formula, symmetry, case, observed, theory, volume [Å³/atom]
InGaAs2, P3m1, +1.6% biaxial strain in the (0001) plane, -, r2SCAN meta-GGA, 26.3
AlB2-type MgB2, P6/mmm, -, volume = 9.68 Å³/atom (diffraction), DFT-LDA, 9.2
KBiHf2O6, Amm2, -, -, MACE-MPA-0+D3(BJ) (machine-learned potential), 14.2
TaNb3C2N2, Cm, +2% uniaxial strain along [010], -, DFT-LDA, 12.4
Pb6S5Se, P-3m1, +2.4% biaxial strain in the (0001) plane, -, PET-OMat-S (machine-learned potential), 28.1
C2GeSi5, Cm, -, -, GGA-PBE, 15.5
RuCuAl, Imma, -, -, PET-OMat-S (machine-learned potential), 14.2
EuIr4P4, P42/nmc, -, -, PBE+U, 16.2
Fe2CoNi, P4/mmm, -0.5% biaxial strain in the (100) plane, -, PET-OMat-S (machine-learned potential), 11.4
Sr2HfTiO6, P4/mmm, +3% uniaxial strain along [100], -, GGA-PBEsol, 13.0
AlBAs2, R3m, -, -, MS2, 18.2
Cd4S2SeTe, P3m1, -, -, GGA-PBE, 29.2